optB86b-vdW gives Na2CdSnSe4 (C2/m) (remark: doubtful: the gap is so narrow that the bands may be crossed or inverted) a computed energy band gap of 0.09 eV. DFT (LDA) predicts that AlBNP (P3m1) has an E_f of -0.61 eV/atom. DFT (LDA) predicts that CdCuGe2O4 (P4mm) (1 GPa) has a density of states within about 0.2 eV of the Fermi energy of 0.147 states/eV per atom. DFT-PBEsol predicts that cubic BaTiO3 (Pm-3m) (-3% biaxial strain in the (001) plane) (remark: without LO-TO splitting) has a highest optical phonon frequency at Γ of 517 1/cm. Experiment gives unstrained BaTiO3 (P4mm) a highest zone-centre phonon of 515 cm⁻¹ (single crystal, Raman).